CoF6Y (R-3) | r²SCAN | heat of formation -3.23 eV atom⁻¹
As2BaHfO8 (C2/m) | PBEsol | volume 15.8 A^3/atom
As4Nb3P4Ta (P1) | r²SCAN | ω_max(Γ) of the simulation cell 373.5 1/cm | E_mix (ref. NbAsP and TaAsP, both C2/m) -0.338 meV per atom
AlC2W2Zr3 (P3m1) | LDA (remark: doubtful: it includes the strain energy of another functional's geometry) | heat of formation -0.24 eV atom⁻¹
H4La4S2SeTe (C2/m) | HSE06 (remark: doubtful: it includes the strain energy of another functional's geometry) | E_mix (ref. La2STeH2 and La2SSeH2, both P-3m1) 11.14 meV per atom
Al3Nb2Pt (Cmmm), +1% biaxial strain in the (001) plane | PBEsol | density of states within about 0.2 eV of the Fermi energy 0.367 states/eV per atom | energy relative to the unstrained structure 2.636 meV per atom | average of the two in-plane principal stresses (tension taken as positive) 2.505 GPa
CdCrF6 (R-3) | r²SCAN | lowest ω_opt(Γ) (< 0 if imaginary) 116.0 1/cm
rutile SnO2 (P42/mnm), +1.5% shear strain between [001] and [110] | HSEsol | calculated band gap 2.67 eV; vs experiment: unstrained SnO2 (rutile, P42/mnm): band gap = 3.8 eV (powder, UV-vis-NIR diffuse reflectance)
MgSbZr (P4/nmm) | rev-vdW-DF2 | volume 23.1 A^3/atom
L12 CoPt3, -1.5% biaxial strain in the (001) plane | PBEsol+DMFT | largest long-lived d-shell local moment in the paramagnetic state 1.711 Bohr magnetons | largest equal-time local magnetic moment of any d shell 1.958 Bohr magnetons | quasiparticle mass renormalization 3.526
Al2AuPdTa2 (C2/m) | PBEsol | calculated band gap 0.00 eV
Cl6LiRb2Sc (Fm-3m) | evGW0@r2SCAN | calculated band gap 7.95 eV